Simulation summary

crystal  symmetry  system  theory  remark  result  experiment
Cu1 O1  P4/nmm  -  hybrid DFT (HSE06)  -  theoretical bandgap energy 0.0 eV  -
Ba3 O9 Ti2 Zr1  Pmm2  under 8 GPa  DFT (r2SCAN)  -  cell volume per atom 13 Å³ per atom  -
Ba2TlReO6  Fm-3m  -  DFT (LDA)  doubtful: it includes the strain energy of another functional's geometry  formation energy per atom -2.2 eV per atom  -
Cl2 Nb1 S2  C2/m  -1.2% [001] uniaxial strain  GW (G₀W₀@PBEsol)  -  theoretical bandgap energy 2.4 eV  unstrained Cl2 Nb1 S2 (C2/m): band gap = 1.89 eV (single crystal, 298 K, indirect, optical absorption)
Mg3 Te4 Zn1  Cmmm  uniaxial [001] strain of +3%, laterally clamped  DFT-PBEsol  -  E(ε) − E(0) 5.549 meV atom⁻¹; σ_uniaxial (tensile > 0) 2.316 GPa  -
Cd1 Se2 Zn1  R3m  -  DFT-PBEsol  -  direction-averaged hole mass m_h (harmonic mean) 0.173 m_0  -
Ni1 Sn1  Pnma  -2.25% [001] uniaxial strain  DFT (LDA)  -  cell volume per atom 16 Å³ per atom  unstrained Ni1 Sn1 (P63/mmc): volume = 18.18 Å³/atom (diffraction)
Ni1 Ti1  P4/nmm  ε_biax = +3% in the (001) plane, all other strains zero  DFT (r2SCAN)  doubtful: it includes the strain energy of another functional's geometry  E(ε) − E(0) 6.612 meV atom⁻¹  -
Pd1 Pt1 Si2  Pmn21  (001)-plane biaxial strain: +3%  DFT (r2SCAN)  -  unit cell dimension a 3.671 Å; lattice constant b 5.747 Å; unit-cell parameter c 5.847 Å; ρ 9.632 g/cm^3; mean distance to the closest neighbouring atom 2.434 Å; shortest Pd–neighbor distance in the first coordination shell 2.421 Å  -
Li8Eu2Nd5Si10  Cmmm  -  PBE+U  -  formation energy per atom -0.5 eV per atom  -
Ge1 O8 Si2 Sn1  Pm  (010)-plane biaxial strain: +2%  HSE06@PBE  -  theoretical bandgap energy 3.6 eV  -
Mo1 O2 Se1  P4/mmm  -  PET-OMat-S (machine-learned potential)  -  K_0 121 GPa  -
As2 Ga1 Sc1  P3m1  under 4 GPa  DFT-PBE  -  cell volume per atom 25 Å³ per atom  -
BaTiO3  Amm2  +1.5% uniaxial strain along [001]  DFT (LDA)  -  cell volume per atom 12 Å³ per atom  unstrained BaTiO3 (Amm2): volume = 12.85 Å³/atom (diffraction)
Pt1 Se4 Zr1  P2/m  under 1.5 GPa  PBE+D3(BJ)  -  maximum distance from Se to its first-shell neighbors 2.678 Å; relative volume change -3.405 %  -
WPI  -  sheet  DFT (r2SCAN)  doubtful  vacuum work function 3.0 eV  -